ZnSb2O4 (space group P42/mbc) was studied in r²SCAN+rVV10, averaged at 300 K, where its mean hole effective mass m_h* equals 2.34 m_0.
Within PBEsol, with HSE06's band energies, CsAgAu₂S₂ (space group C2/m, no. 12) is found to have a hole momentum relaxation time of 16 fs, a hole mobility along the highest-mobility axis (full matrix elements) of 70 cm² V⁻¹ s⁻¹, a hole DOS effective mass from the HSE06 band structure of 0.50 m_0, a magnitude of the thermoelectric power α for hole doping of 10¹⁸ cm⁻³ within that model of 410 uV/K, a p-type weighted mobility μ_p(m_d*/m_0)^(3/2) of 20 cm² V⁻¹ s⁻¹ and an acoustic-phonon share of the inverse hole mobility 1/μ_h (nearest 5%) of 5 %.
MgZn (space group Pm-3m, no. 221) was studied in a learned potential, harmonic, on a structure that the potential relaxed and DFT didn't, where its lowest zone-center optical phonon frequency (MLIP, imaginary shown as negative) equals 204 cm⁻¹, its highest zone-centre mode wavenumber from an ML force field neglecting LO/TO splitting equals 204 cm⁻¹, its phonon ω_min over cell-doubling q (ML potential, < 0 if imaginary) equals -18 cm⁻¹, its wavenumber of the largest imaginary mode from a machine-learned force field (written as negative, 0 if absent) equals -18 cm⁻¹ and its maximum phonon frequency (machine-learning potential) equals 249 cm⁻¹.
defect chalcopyrite ZnGa2S4 (space group I-4) was studied in r²SCAN, of the electrons alone, where its n equals 2.347 and its optical anisotropy Δn equals 0.023.
HfRe2 (space group Fd-3m) was studied in r²SCAN, from the optical spectrum, where its ω_p,intra equals 5.83 eV.
Within r²SCAN+rVV10, KMgBi (space group P4/nmm, no. 129) is found to have a D_calc of 4.57 g/cm³, a formation energy with respect to competing phases of -156 meV per atom and a cohesive energy of 2.38 eV atom⁻¹.
rutile-type zirconium oxide was studied in r²SCAN, where its V/N equals 12.9 Å^3/atom. When ZrO2 (P21/c) is measured, the volume is 11.88 Å³/atom (diffraction).
Within r²SCAN, caesium hexafluoroantimonate (CsSbF₆) (space group R-3m, no. 166) is found to have a V/N of 19.0 Å^3/atom. In experiments on CsSbF6 (R-3), the volume is 18.62 Å³/atom (diffraction).
SrSeBr (space group P2₁/c, no. 14) was studied in r²SCAN, where its V/N equals 29.5 Å^3/atom.
Within rev-vdW-DF2, AlICl₄ (space group C2/c, no. 15) is found to have an enthalpy of formation of -1.19 eV atom⁻¹.
HfMoSb (space group I4/mmm, no. 139) was studied in r²SCAN, where its V/N equals 21.1 Å^3/atom.
Within r²SCAN, aluminum orthovanadate (AlVO₄) (space group C2/m, no. 12) is found to have a magnetic moment of 0.00 μB per atom.
Within r²SCAN, MgPuO4 (space group Cmmm) is found to have an enthalpy of formation of -2.77 eV atom⁻¹.
Zr5Pb3O (space group P63/mcm) was studied in r²SCAN, where its D_calc equals 9.84 g/cm³, its formation energy with respect to competing phases equals 39 meV per atom, its cohesive energy equals 5.32 eV atom⁻¹ and its D(E_F) equals 0.60 per eV per atom.
Within HSE, BaCd₂PbBi (space group Cmcm, no. 63) is found to have a calculated E_gap of 0.00 eV.
Within HSE, Na₄O(NO₂)₂ (space group Fmmm, no. 69) is found to have a calculated E_gap of 2.11 eV.
Ba₂EuS₆ (space group C2, no. 5) was studied in r²SCAN, where its D_calc equals 4.40 g/cm³, its formation energy with respect to competing phases equals 89 meV per atom and its cohesive energy equals 4.27 eV atom⁻¹.
Within r²SCAN+rVV10, SrZnAs₂ (space group P2₁/m, no. 11) is found to have an enthalpy of formation of -0.84 eV atom⁻¹.
Within GGA-PBEsol, V₁₄OsSb (space group Pm-3m, no. 221) is found to have a D_calc of 7.92 g/cm³ and a D(E_F) of 1.26 per eV per atom.
LiBe2AlS4 (space group I-4) was studied in r²SCAN, where its D_calc equals 2.24 g/cm³, its formation energy with respect to competing phases equals 44 meV per atom and its cohesive energy equals 4.38 eV atom⁻¹.
Within r²SCAN, CaNi₂P₄ (space group I4/mmm, no. 139) is found to have a V/N of 16.3 Å^3/atom.
SiClF₂ (space group P-1, no. 2) was studied in an independent-particle absorption spectrum (r²SCAN+rVV10, shifted to HSE06's gap), where its birefringence at 589 nm equals 0.243, its RI at 589 nm equals 1.71 and its calculated blueshift of the optical absorption onset from the electronic band gap equals 0.20 eV.
ZrCuSi (space group P4/nmm, no. 129) was studied in r²SCAN, where its ρ(300 K) for 8 nm × 8 nm wire from r2SCAN equals 32.5 μΩ·cm.
Within r²SCAN+rVV10, LiGeBr₃ (space group R3c, no. 161) is found to have an electron effective mass for density of states calculations of 4.68 m_0, a smallest principal value of the conduction-band effective mass tensor of 0.82 m_0, a heaviest principal electron mass of 1.08 m_0, a vertical energy gap from the conduction band edge to the next band up of 0.46 eV, a hole density-of-states effective mass of 0.73 m_0 and a hole effective mass in the lightest direction of 0.74 m_0.
Within r²SCAN, NaZnNbO₄ (space group P3, no. 143) is found to have a V/N of 11.7 Å^3/atom.
Within r²SCAN, BaTe₂O₅ (space group P2₁/c, no. 14) is found to have a V/N of 17.9 Å^3/atom.
Within HSE, yttrium metaborate (YB₃O₆) (space group P-6c2, no. 188) is found to have a calculated minimum direct energy gap of 6.05 eV.
B1 zinc(II) selenide was studied in r²SCAN, from the optical spectrum, where its ω_p,intra equals 2.37 eV.
Within r²SCAN, Ti3Ir2Ga3 (space group P-62m) is found to have a V/N of 15.7 Å^3/atom.
YRh2Si2 (space group I4/mmm) was studied in phonons alone in PBEsol, at 300 K, where its electronic mean free path ℓ at T = 300 K equals 10.2 nm.
Within r²SCAN, averaged at 300 K, GaSn2TaO8 (space group P2) is found to have a mean hole effective mass m_h* of 5.10 m_0.
Within linear response in PBEsol, TiTc (space group Pm-3m) is found to have an electron-phonon coupling constant λ of 0.41.